B6As5Sb (Cm, no. 8), -2% (001) biaxial strain by HSE12s -> calculated band gap 1.2 eV
Cs2CdSnTeSe3 (Cmc21) by r2SCAN+D3(BJ)-ATM -> effective mass of electrons 0.61 m_e
Ni2CuSn (Fm-3m, no. 225) by SOGGA11 -> average volume per atom 14 A^3/atom; vs measured: volume = 13.05 Å³/atom (diffraction)
Mg8Al (I4/mmm) by hybrid DFT (HSE06) -> average volume per atom 22 A^3/atom